EAM (force field) gives D0a TaNi$_3$ (uniaxial [001] strain of +1.5%) a volume per atom of 12.0 A^3/atom. Experiment gives unstrained TaNi3 (Pmmn) a volume of 12.34 Å³/atom (diffraction).
r2SCAN predicts that NbWCo$_4$ (F-43m) (remark: doubtful) has a volume per atom of 12.6 A^3/atom.
MACE-MPA-0 (machine-learned potential) predicts that ordered Al$_{0.5}$In$_{0.5}$As (P3m1) has a volume per atom of 24.6 A^3/atom.
PBE+D3(BJ) predicts that Ti2SSe3 (P3m1) has a volume per atom of 20.4 A^3/atom.